Calculated properties

Formula; Space group; Case; Functional; Remark; Result; measured
ScMg2Rh2(001); I4/mmm, no. 139; sites: 2; the study of adsorption in the RPA (on RPBE's orbitals and structures); -; RPA energy of CO bound to a single surface atom minus that at its lowest-energy other site -0.10 eV; -
Y5Co4Al3; Pmc21; -; DFT (r2SCAN); -; "crystal density 5.35 g/cm³; atomization energy per atom 4.43 eV atom⁻¹; total DOS at the Fermi energy 0.598 per eV per atom"; -
Zr2AgH3(001); P4/nmm, no. 129; -; DFT (r2SCAN); -; surface formation energy 1.28 J m⁻²; -
La2Ti3O9; C2/m; -; r2SCAN+rVV10; with most of the surface rearranged; "degree of elongation of the equilibrium particle shape 1.07; flatness of the minimum-surface-energy crystal shape 1.09; percentage area of the main crystallographic form in the equilibrium habit 25 %; mean specific surface energy of the Wulff polyhedron 1.35 J m⁻²; energy of formation of a 5 nm nanocrystal -3.468 eV atom⁻¹"; -
rock salt hafnium nitride; Fm-3m, no. 225; -; DFT (r2SCAN); -; heat of formation -1.92 eV atom⁻¹; formation enthalpy = -88.2 kcal/mol, or -1.91 eV/atom (B1, 298 K)
Ba2MgTe3; Pnma, no. 62; -; r2SCAN+rVV10; -; "shear elastic modulus 18 GPa; Young's modulus E 46 GPa"; -
NiPd3; P4/nmm, no. 129; -; DFT (r2SCAN); -; "absolute value of the spin polarization at EF 64 %; FM stabilisation energy against the most favourable competing order 24 meV per magnetic atom"; -
Li2CdSiSe4; Pnma, no. 62; -; hybrid DFT (HSE06); -; "computed smallest direct gap 2.86 eV; computed energy gap including spin-orbit interaction 2.84 eV"; -
Hf5TaC4; C2/m, no. 12; -; DFT (r2SCAN); -; heat of formation -0.82 eV atom⁻¹; -
Sr2Ga2O5; Ima2, no. 46; -; DFT (r2SCAN); -; heat of formation -2.57 eV atom⁻¹; -
zinc sulphide; Pa-3, no. 205; -; r2SCAN+rVV10; -; volume 17.9 Å3/atom; ZnS (8-layer polytype, P63mc): volume = 19.71 Å³/atom (diffraction)
MoTe5O18(001); P21, no. 4; -; r2SCAN+rVV10; -; "semilocal ionization energy 9.68 eV; electron affinity Eea calculated with a semilocal XC functional 7.58 eV"; -